First-principles data

Within hybrid DFT (HSE06), Ge1 Lu3 O24 V8 (P1) is found to have a formation enthalpy of -2.68 eV per atom. In1 O6 Sc1 Sn1 Zn1 (R3) was studied in G0W0 from r²SCAN (with r²SCAN's spin-orbit coupling added), where its minimum vertical band gap from one-shot GW with spin-orbit coupling equals 4.53 eV and its lowest direct bandgap relative to the fundamental bandgap (one-shot GW with spin-orbit interaction) equals 0.35 eV. Ir1 Mg1 Nb1 Os1 (F4̄3m) was studied in DFT (r2SCAN), where its formation enthalpy equals -0.44 eV per atom. Within DFT (r2SCAN), TaW4Bi (P4/nmm) is found to have a shear elastic modulus of 45 GPa and a modulus of elasticity in tension of 113 GPa. A (100)-oriented surface of Cu1 In10 Li1 Rh8 (P4/m) was studied in r²SCAN+rVV10, where its work function Φ equals 3.85 eV. Within DFT (r2SCAN), a (102̄)-oriented surface of Ge1 Pb1 S4 (P2₁/c) is found to have a γ_surf of 0.15 J/m². N3 Si1 Zr4 (P6₃/mmc) was studied in DFT (r2SCAN), where its calculated E_gap equals 0.00 eV. C1 Nb1 W1 (P3m1) was studied in DFT (r2SCAN), where its average volume per atom equals 13.2 Å³/atom. Within DFT (r2SCAN), C1 Hf1 Te1 Zr2 (Pnma) is found to have a shear elastic modulus of 74 GPa and a modulus of elasticity in tension of 191 GPa. Rb3Lu2Sc7Te12 (C2/m) was studied in DFT (PBEsol), where its density ρ equals 5.82 g/cm3, its energy relative to competing phases equals 18 meV per atom and its D(EF) equals 0.38 per eV per atom. Within DFT (r2SCAN), the (10-11) surface of Ti3Cr2Ge3 (P63/mcm) is found to have a γ_surf of 1.81 J/m². Within DFT (r2SCAN), Ba6Si2O9S (Fm-3m) is found to have a density ρ of 4.80 g/cm3, an energy relative to competing phases of 119 meV per atom and an E_coh of 5.78 eV per atom. Ba4 Se9 Ta2 (C2/c) was studied in DFT (r2SCAN), where its net magnetization equals 0.00 μ_B/atom. O2 Ti1 (C2/m) was studied in hybrid DFT (HSE06), where its calculated Eg^dir equals 3.87 eV. Experiment gives O2 Ti1 (anatase, I41/amd) a smallest direct gap of 3.5 eV. Ge1 S4 Sn1 (Pban) was studied in hybrid DFT (HSE06), where its calculated Eg^dir equals 2.26 eV. Within DFT (r2SCAN), La1 O8 Ru1 Sr3 Zn1 (Amm2) is found to have an average volume per atom of 13.8 Å³/atom. Within r²SCAN+rVV10, Cd1 Cs2 O2 (I4/mmm) is found to have a formation enthalpy of -1.24 eV per atom. Within r²SCAN+rVV10, Bi2 Pt1 Sr3 (Pnma) is found to have a density ρ of 7.39 g/cm3, an energy relative to competing phases of 40 meV per atom, an E_coh of 3.86 eV per atom and a D(EF) of 0.03 per eV per atom. Within r²SCAN+U+rVV10, Cu1 N2 O6 (P1̄) is found to have a calculated Eg^dir of 2.13 eV. Mg2 O4 Zr1 (C2/m) was studied in DFT (r2SCAN), where its net magnetization equals 0.00 μ_B/atom. Rb2CuMgAlTe4 (C222) was studied in r²SCAN+rVV10 (remark: with spin-orbit coupling), where its energy relative to competing phases equals 31 meV per atom. Within DFT (r2SCAN), a (101̄2)-oriented surface of C5 Ti1 W4 (P6̄m2) is found to have a γ_surf of 3.61 J/m². Within r²SCAN+rVV10, Cu2MgHfTe4 (P-42m) is found to have a shear elastic modulus of 17 GPa and a modulus of elasticity in tension of 43 GPa. PbMnO4 (Pbcn) was studied in r²SCAN+U (remark: the magnetic order is undecided), where its net magnetization equals 0.50 μ_B/atom. Ge8 Pt7 Y16 (Pm) was studied in DFT (r2SCAN), where its average volume per atom equals 23.6 Å³/atom. Within hybrid DFT (HSE06), F4 La3 Li1 O8 Ta2 (C2/c) is found to have a calculated E_gap of 6.11 eV. A (121)-oriented surface of Be1 Ge1 Mg1 O4 (Pnma) was studied in DFT (r2SCAN), where its γ_surf equals 1.60 J/m². Mo3 O12 Ti1 Zn4 (Cm) was studied in DFT (r2SCAN), where its bulk modulus equals 180 GPa. Within r²SCAN+rVV10, a (0001)-oriented surface of S1 Se1 W1 (P321) is found to have a valence band maximum below the vacuum level of 5.90 eV. Ge2 Ho2 O7 (C2/m) was studied in DFT (r2SCAN), where its average volume per atom equals 13.9 Å³/atom. O1 V1 (Cmcm) was studied in r²SCAN+U, where its average volume per atom equals 10.0 Å³/atom. When O1 V1 (Fm-3m) is measured, the volume is 8.74 Å³/atom (diffraction). Hg3 Mg8 Nb1 Te12 (P1) was studied in r²SCAN+rVV10, where its average volume per atom equals 33.8 Å³/atom.